DFT results

[HSE12s] Pd5 Sn1 (C2/m), ε_biax = -3% in the (010) plane: theoretical E_gap = 0.0 eV
[DFT-LDA] Ag1 Al1 Se2 (P-4m2): theoretical E_gap = 0.6 eV [observed: Ag1 Al1 Se2 (chalcopyrite, I-42d): band gap = 2.55 eV]
[CAM-B3LYP] Al3InS6 (Cm), +2% biaxial strain in the (001) plane: theoretical E_gap = 6.4 eV
[HISS] As1 Ga3 In1 P3 (P3m1): theoretical E_gap = 1.8 eV
[HSE06 hybrid DFT] Ga1 Ge3 Ni4 (Im-3m): theoretical E_gap = 0.0 eV
[r2SCAN0] ilmenite NiTiO3 (R-3), +4.5% uniaxial strain along [1-100], other dimensions held (remark: not the ground state): theoretical E_gap = 5.6 eV
[HSE06 hybrid DFT] Al3 Ga2 In1 P6 (P-4m2): theoretical E_gap = 2.3 eV
[HSE06 hybrid DFT] Cu1 Mg1 Zn2 (I-4m2): theoretical E_gap = 0.0 eV
[r2SCAN meta-GGA] Au2 Ba1 Ga2 Sn4 Sr1 (Amm2): theoretical E_gap = 0.0 eV
[HSE06 hybrid DFT] thortveitite-type Sc2Ge2O7, +3% biaxial strain in (100), no Poisson relaxation: theoretical E_gap = 5.8 eV
[HSE06 hybrid DFT] Hf3N (R-3c): theoretical E_gap = 0.0 eV
[HSE06 hybrid DFT] O4 Sn1 Sr2 (Pbam), fixed Ca2SnO4 cell: theoretical E_gap = 4.6 eV [observed: unstrained O4 Sn1 Sr2 (Cmce): optical gap = 4.6 eV (roughly, at an unstated temperature, by optical absorption)]
[HSE06 hybrid DFT] Ag1 Ti2 Zn1 (I4/mmm): theoretical E_gap = 0.0 eV
[r2SCAN+D3(BJ)-ATM] spinel ZnGa2O4 (Fd-3m): theoretical E_gap = 3.3 eV
[HSE06 hybrid DFT] As1 Fr1 Na2 S4 (I-42m), ε_biax = +0.75% in the (100) plane: theoretical E_gap = 3.3 eV
[HSE06+D3] Br1 Cl1 (Cmcm), ε_biax = +0.5% in the (100) plane: theoretical E_gap = 3.2 eV